Computed values

[DFT (PBEsol)] Ge2Si (space group P3m1), neutral silicon monovacancy (site 1 of 2), 24-atom cell, Ge-rich (remark: doubtful: it includes the strain energy of another functional's geometry): ΔEf = 2.25 eV
[r2SCAN meta-GGA] demicheleite-(I) (BiSI) (space group Pnma), (010) surface, 6.2 Å film: calculated bandgap = 1.77 eV [expt.: bulk BiSI (Pnma): band gap = 1.59 eV]
[revPBE+D3] Al2Ga2Te2SeS, 2D form (remark: doubtful: it includes the strain energy of another functional's geometry): mixing energy relative to isostructural Al4Te2SeS and Ga4Te2SeS sheets = -19.77 meV per atom
[r2SCAN meta-GGA] Li3Ga2 (0001) (space group R-3m), 9.2 Å film (remark: doubtful: it includes the strain energy of another functional's geometry): specific surface energy = 1.99 J m⁻²
[DFT (PBEsol)] Ru3Ga4 (space group C2/m): calculated bandgap = 0.00 eV
[MS2] CuRh (space group P4/mmm): average volume per atom = 12.7 Å3/atom
[PBEsol+D3(BJ)] β-MgCl2 (space group P-3m1), neutral Cl vacancy, under +1% of biaxial strain in the (0001) plane, 27-atom cell: net spin magnetisation per cell = 1 Bohr magnetons, largest local spin magnetic moment μ_spin = 0.043 Bohr magnetons
[r2SCAN meta-GGA] NiSi2 (space group Fm-3m), (110) surface, 5.7 Å film: electron work function = 5.08 eV [expt.: NiSi2 (Fm-3m): work function = 5.03 eV]
[DFT (PBEsol)] TaAsO (space group P21/c), (010) surface, 11.3 Å film: electron work function = 4.56 eV
[DFT (PBE)] alpha-Al2O3, substitutional nitrogen impurity at the oxygen site, 1 in 24: net spin magnetisation per cell = 1 Bohr magnetons, largest local spin magnetic moment μ_spin = 0.548 Bohr magnetons
[DFT-LDA] ScInO3 (space group R-3), (0001) surface, 4.8 Å film: valence band maximum below the vacuum level = 5.80 eV
[HSE06@PBE] Ga2TeSe (space group R3m), 2D form, 2 layers: calculated bandgap = 1.58 eV [expt.: GaTe0.5Se0.5 (alloy, monoclinic, C2/m): band gap = 1.8 eV (nanostructure, photoluminescence)]